When undoped AgGaTe2 (I-42d) is measured, the band gap is 1.32 eV. Se on the Ga site in chalcopyrite silver gallium telluride (site fraction 1/8) was studied in r2SCAN, where its calculated widest gap near the Fermi level equals 0.429 eV and its calculated gap between filled and empty levels equals 0.214 eV.
Within HSE06, neutral Al on the P site (next to 4 Al) in Al$_3$GaP$_2$As$_2$ [P3m1] (32-atom supercell, referenced to the pure elements) (remark: doubtful: it includes the strain energy of another functional's geometry) is found to have a defect formation energy of 4.53 eV.
Within SCAN+rVV10, the GaInSb$_2$ (110) surface [Pmc2$_1$] (film 3.9 angstroms in thickness) is found to have an ionization potential of 5.03 eV.
A neutral Zn vacancy in Zn$_4$WHf [F$\bar{4}$3m] (24-atom supercell, referenced to the pure elements) was studied in PBEsol, where its defect formation energy equals 1.95 eV.
Within MS0, Sr3CaZr4O12 [Pm] is found to have an onset of strong absorption (10 per μm) of 4.835 eV, a reflectance at 589 nm of 12.63 %, a refractive index at 589 nm of 2.103, an extinction coefficient at 589 nm of 0.000, a refractive index at 193 nm of 2.442 and an extinction coefficient at 193 nm of 1.075.
the Au$_3$BaGe (100) surface [I4mm] (film 7.1 angstroms in thickness) was studied in PBEsol, where its work function equals 3.63 eV.
Within PBEsol, Hf on the La site in La$_2$BaO$_4$ [Fd$\bar{3}$m] (site fraction 1/8) (remark: doubtful) is found to have a substitution energy of 0.81 eV.
Within r²SCAN+rVV10, a neutral K vacancy in potassium tetraiodoaurate (KAuI$_4$) [P2$_1$/c] (24-atom supercell, referenced to the pure elements) (remark: doubtful: it includes the strain energy of another functional's geometry) is found to have a defect formation energy of 4.33 eV.
CrScNa$_2$Se$_4$ [P2/m] was studied in r2SCAN, where its calculated widest gap near the Fermi level equals 0.887 eV and its calculated gap between filled and empty levels equals 0.887 eV.
Within r²SCAN+rVV10, Ru substituting for Rh in ScHfIrRh [F-43m] (1 in 8) is found to have a density of states within about 0.4 eV of the Fermi level of 0.578 states/eV per atom.
Within LDA, the Al$_3$Cu$_2$Ag$_3$ (11$\bar{2}$0) surface [P3m1] (film 7.1 angstroms in thickness) is found to have a work function of 4.36 eV.
Ge on the Nb site in niobium pentoxide (Nb$_2$O$_5$) [P$\bar{1}$] (site fraction 1/8) was studied in r²SCAN+D3(BJ), where its net spin moment of the cell equals 1 μB and its largest spin moment on one atom equals 0.793 μB.
Within r2SCAN, Cd on the Ir site in Al$_3$Ir [P6$_3$/mmc] (25% Cd substitution) (remark: doubtful: the cells may differ in a second way, such as a distortion that only some of them made, so their differences needn't come from the stated change) is found to have a mean distance from the doped site to its 11 nearest neighbours of 3.244 Å.
Ti on the Mn site in manganese aluminum boride (Mn$_2$AlB$_2$) [P4/mbm] (site fraction 1/12) was studied in PBEsol, where its lattice constant a equals 5.565 Å, its lattice constant c equals 2.841 Å, its mean distance from the doped site to its 6 nearest neighbours equals 2.220 Å and its change in volume per atom equals 2.027 %.
Within PBEsol, Ge substituting for Ga (next to 5 Ga) in CePdGa6 [P4/mmm] (1 in 24) is found to have a substitution energy of 0.19 eV.
A neutral Al vacancy (next to 8 Ag and 4 Al) in Al$_3$CuAg$_4$ [P2/m] (32-atom supercell, referenced to the pure elements) was studied in LDA (remark: doubtful: it includes the strain energy of another functional's geometry), where its defect formation energy equals 0.77 eV.